In6PSb5 (space group C222), at 1.5 GPa by PET-OMat-S (machine-learned potential) => V/N 33.5 Å³ per atom
zinc-blende GaP (space group F-43m) by OFR2 => V/N 20.0 Å³ per atom [observed: volume = 20.24 Å³/atom (diffraction)]
MgTe (space group P42/mnm) by PBEsol0 => V/N 34.5 Å³ per atom [observed: MgTe (P63mc): volume = 32.42 Å³/atom (diffraction)]
NaInH$_4$ (space group Cmcm) by DFT (PBEsol) => V/N 14.5 Å³ per atom
Hg$_2$CdSeTe$_2$ (space group Cm) by Stillinger-Weber (force field) => V/N 31.8 Å³ per atom
F (space group I4/m) by r2SCAN+D3(BJ) (remark: doubtful: two programs disagree under rVV10) => V/N 15.8 Å³ per atom
Ta (space group Im-3m) by LAK => V/N 19.0 Å³ per atom [observed: volume = 18.06 Å³/atom (diffraction)]
Ga$_3$TeSe$_2$ (space group Cm), biaxially strained by +1% in the (001) plane by HSE06+D3(BJ) => V/N 25.8 Å³ per atom
In3GaBi4S4 (space group P1) by HSE06+D3(BJ) => V/N 26.9 Å³ per atom
MgTiCuZn (space group F$\bar{4}$3m) by vdW-DF3-opt1 => V/N 14.7 Å³ per atom
lanthanum copper oxysulfide (space group P4/nmm) by MACE-MPA-0 (machine-learned potential) => V/N 17.1 Å³ per atom [observed: volume = 17.00 Å³/atom (diffraction)]
BaSr$_3$Au$_4$Sb$_4$ (space group C2/m) by DFT (PBEsol) => V/N 28.0 Å³ per atom
TaMoCuPt (space group Pmmm) by r2SCAN meta-GGA => V/N 15.0 Å³ per atom
Lu$_2$C$_3$N$_6$ (space group C2/m) by DFT (PBEsol) => V/N 11.8 Å³ per atom [observed: Lu2C3N6 (R32): volume = 15.16 Å³/atom (293 K, diffraction)]
lead disulfide (space group Pnnm) by TM => V/N 27.5 Å³ per atom
Zr3Zn (space group I4/mmm) by r2SCAN meta-GGA => V/N 20.6 Å³ per atom
MgZrBi (space group P4/nmm) by HSE06 hybrid DFT => V/N 24.2 Å³ per atom
Sr$_2$AuSb (space group Fm$\bar{3}$m) by DFT (PBEsol) => V/N 29.3 Å³ per atom
ZrNbCGe (space group P$\bar{3}$m1) by r2SCAN+D3(BJ)-ATM => V/N 15.3 Å³ per atom
ScPdPtZn (space group F$\bar{4}$3m) by PET-OMat-S (machine-learned potential) => V/N 16.2 Å³ per atom
beryllium monoxide (space group I4/m) by MS-B86bl => V/N 8.2 Å³ per atom [observed: BeO (P63mc): volume = 6.90 Å³/atom (diffraction)]
TaNO (space group I4$_1$md), biaxially strained by +0.75% in the (001) plane by BEEF-vdW => V/N 13.5 Å³ per atom [observed: unstrained TaNO (P21/c): volume = 10.76 Å³/atom (diffraction)]
LaAgSn (space group F$\bar{4}$3m) by DFT (PBEsol) => V/N 27.2 Å³ per atom
Pt3Se4S4 (space group R3) by HSE06 hybrid DFT => V/N 19.7 Å³ per atom